Calculated properties

Calculations on SnHgNa2S4 (I-4) with DD-RSH-CAM yield a theoretical energy band gap of 3.35 eV.

With HSE06, we obtain for Ga4As2BiP (I-4) an electron effective mass m* of 0.04 mₑ.

With PBEsol, we obtain for Sn4NiRu (R-3m) a bulk modulus K of 107 GPa.

With HSE12, we obtain for RuRhPtAl3 (Amm2) (+3% biaxial strain in the (001) plane, other dimensions held) a theoretical energy band gap of 0.00 eV.

Calculations on ordered Ta0.75Nb0.25 (Cmcm) with r²SCAN yield a cell volume per atom of 18.1 Å3/atom.

Calculations on GaInPAs (Pm) with SevenNet-l3i5 (machine-learned potential) (remark: without LO-TO splitting) yield a maximum zone-center phonon frequency (no LO-TO splitting) of 325 cm^-1.

Calculations on InB4NAs4 (R3m) (under biaxial strain of +1.2% in the (10-10) plane) with HSE06 yield a theoretical minimum vertical band gap of 0.814 eV, a strain-induced change in total energy of 4.230 meV per atom and an average in-plane stress (tensile positive) of 3.928 GPa.

Calculations on open-framework silicon (Si24) with LDA yield a cell volume per atom of 21.2 Å3/atom. In experiments on Si (Fd-3m), the volume is 20.02 Å³/atom (298 K, diffraction).

With LDA, we obtain for PbFeMn2 (P4/mmm) a total magnetic moment per atom of 1.77 Bohr magnetons per atom.

With HSE06, we obtain for Ag2ScGaSe2Te2 (C2) a theoretical energy band gap of 1.88 eV.

Calculations on Zn6S5Te (Cm) (uniaxial strain ∥ [010]: +2%, transverse dimensions constant) with Stillinger-Weber (force field) yield a strain-induced change in total energy of 4.450 meV per atom and a uniaxial stress (tension positive) of 3.269 GPa.

With PET-MAD-S 1.6 (machine-learned potential), we obtain for GeSi5C5Sn (P3m1) (at 10 GPa) (remark: without LO-TO splitting) a maximum zone-center phonon frequency (no LO-TO splitting) of 958 cm^-1.

Calculations on Ga2AlIn3Sb6 (P31m) with r²SCAN yield a mass density of 5.358 g/cc, an average nearest-neighbour interatomic distance of 2.709 Å, a unit-cell parameter a of 7.750 Å, a lattice parameter c of 7.397 Å, an average distance between Ga and its 4 nearest neighbours of 2.700 Å and an average distance between Al and its 4 nearest neighbours of 2.713 Å.

Calculations on Rb2PbCl6 (rubidium hexachloroplumbate) (Fm-3m) with HISS yield a theoretical minimum vertical band gap of 2.921 eV.

Calculations on RuCo2Si3 (P4/mmm) with r²SCAN yield a mean density of states in a window of roughly ±0.2 eV centred on EF of 0.465 states/eV per atom.

With SCAN+rVV10, we obtain for V2MgO2F8 (C2/m) a cell volume per atom of 13.6 Å3/atom.

With rev-vdW-DF2, we obtain for CdRbAsBr3Cl3 (P1) an electron effective mass m* of 1.15 mₑ.

With PBEsol, we obtain for PbSnGe3Si3 (Pm) (under biaxial strain of +1.6% in the (001) plane) (remark: without LO-TO splitting) a maximum zone-center phonon frequency (no LO-TO splitting) of 345 cm^-1.

With HSE06, we obtain for Hg3Cd3S4Se2 (P3m1) a cell volume per atom of 27.0 Å3/atom.

Calculations on Mg2Sn3S5 (R-3m) with PBEsol yield a cell volume per atom of 21.3 Å3/atom.

With HSE06, we obtain for CuBiS2 (Pnma) a theoretical minimum vertical band gap of 1.477 eV. Measurements on it find a band gap of 1.65 eV.

Calculations on VSiC2 (R3m) (cell parameters taken from MoSiC2) with LDA yield a theoretical energy band gap of 0.00 eV.

Calculations on HfFe5 (F-43m) (at 5 GPa) with OFR2 yield a total magnetic moment per atom of 1.76 Bohr magnetons per atom.

Calculations on B19 AuTi martensite (under biaxial strain of +0.5% in the (001) plane) with EAM (force field) (remark: without LO-TO splitting) yield a maximum zone-center phonon frequency (no LO-TO splitting) of 212 cm^-1.